WMoSi4 [C2/m]
functional: WC
DOS within ~0.4 eV of E_F: 0.119 states/eV per atom

ordered CdSe0.25S0.75 [P-43m]
functional: DFT-PBEsol
theoretical density: 5.059 g/cm^3
nearest-neighbor distance averaged over all atoms: 2.544 Å
cell parameter a: 5.897 Å
average distance from Se to its 4 nearest neighbors: 2.615 Å
average distance from S to its 4 nearest neighbors: 2.534 Å

(100) Ge2 Ni1 Pt1 surface [Pmn21], 3.6 Å slab
functional: r2SCAN+rVV10
remark: doubtful: it includes the strain energy of another functional's geometry
surface energy σ: 1.2 J/m2

Al2 Ga1 In3 N6 [P31m], neutral Ga-on-Al antisite, 36 atoms/cell
functional: HSE06@PBE
calculated max. energy gap near E_F: 1.803 eV
calculated HOMO-LUMO energy gap ΔE_HL: 1.803 eV

(11-20) ordered Sc0.5Al0.5N surface [P3m1], 5.0 Å slab
functional: DFT (LDA)
electron affinity: 2.9 eV

Cr1 Fe1 O3 [R-3], neutral Cr-on-Fe antisite, 40 atoms/cell
functional: DFT-PBE
net spin magnetisation per cell: 14 μB
maximum local spin moment: 3.771 μB

(001) rock-salt gallium(III) nitride surface, 8.5 Å slab
functional: hybrid DFT (HSE06)
electron affinity: 4.0 eV
observed: GaN (P63mc): electron affinity = 4.06 eV (approximate)

Ge1 Hf1 N8 Si4 [R3m]
functional: DFT (LDA)
enthalpy of formation: -1.1 eV per atom

CdI2-type hafnium disulphide, freestanding sheet, 3 layers thick
functional: DFT (LDA)
calculated bandgap energy: 0.9 eV
observed: bulk HfS2 (P-3m1): band gap = 2.02 eV (300 K, transmittance and thermoreflectance)

C1 Ge1 Si2 [P-4m2], neutral Si-on-C antisite, 32-atom supercell, referenced to the pure elements
functional: PBE+D3(BJ)
remark: doubtful: it includes the strain energy of another functional's geometry
formation enthalpy: -0.4 eV

(11-20) ordered Ga0.5Al0.5Sb surface [P3m1], 11.0 Å slab
functional: DFT-PBE
valence band maximum below the vacuum level: 4.8 eV

(010) B2 Fe1 Mn1 surface [Pmc21], 8.1 Å slab
functional: DFT-PBEsol
magnetization M: 0.8 μ_B/atom

W2SSe3 [P3m1], neutral Li interstitial, 24-atom cell
functional: PBE+D3(BJ)
max. displacement of host atoms: 0.973 Å

(110) Pb3 S2 Se1 surface [I4/mmm], 6.0 Å slab
functional: DFT-PBEsol
nearest-neighbor distance averaged over all atoms: 2.698 Å
separation of the film's two opposite outermost atomic planes: 2.801 Å
minimum atomic pair distance r_min: 2.653 Å

(101) As2 Ni2 Sr1 surface [I4/mmm], 3.9 Å slab
functional: DFT-PBE
valence band maximum below the vacuum level: 4.6 eV

Cs4PCl [Pmc21], neutral Cl-on-P antisite, 24-atom cell
functional: PBE0
net spin magnetisation per cell: 0.000 μB
maximum local spin moment: 0.000 μB

aluminum nitride, freestanding sheet
functional: DFT-PBE
electron affinity: 2.4 eV

(010) Ba2 Sn1 surface [Pnma], 5.5 Å slab
functional: PBE+D3(BJ)
WF: 2.1 eV

Al2NP [R-3m], (10-10) surface, 4.6 Å film
functional: DFT-PBE
nearest-neighbor distance averaged over all atoms: 2.006 Å
separation of the film's two opposite outermost atomic planes: 7.422 Å
minimum atomic pair distance r_min: 1.809 Å

(10-10) hexagonal cadmium telluride surface, 7.9 Å slab
functional: HSE06@PBE
electron affinity: 3.6 eV
observed: CdTe (cubic, F-43m): electron affinity = 4.28 eV

SnO2, (100) film, about 11 Å thick, with Se for the outermost O
functional: DFT-PBE
remark: doubtful
WF: 5.3 eV

(100) ordered Sn0.5Si0.5O2 surface [P-421m], 4.5 Å slab
functional: HSE06@PBE
electron affinity: 5.0 eV

Pb2ZrTiO6 [P4/mmm]
functional: DFT-PBEsol
theoretical density: 8.219 g/cm^3
nearest-neighbor distance averaged over all atoms: 2.149 Å
cell parameter a: 5.685 Å
lattice parameter c: 4.061 Å
average distance from Pb to its 12 nearest neighbors: 2.853 Å

ordered MgTe0.25Se0.75 [P-43m]
functional: r2SCAN+D3(BJ)
calculated bandgap energy: 2.7 eV